DFT results

Calculations on BaAgBi in No. 194 with DFT (PBEsol) yield an a-axis lattice constant of 4.921 Å, a c-axis lattice parameter of 9.122 Å, a calculated density of 7.883 g/cm³, an average nearest-neighbour interatomic distance of 3.109 Å and a mean interatomic distance between bismuth and its 3 nearest neighbouring atoms of 2.841 Å. Experiment gives it a = 4.949, c = 9.132 Å (powder XRD).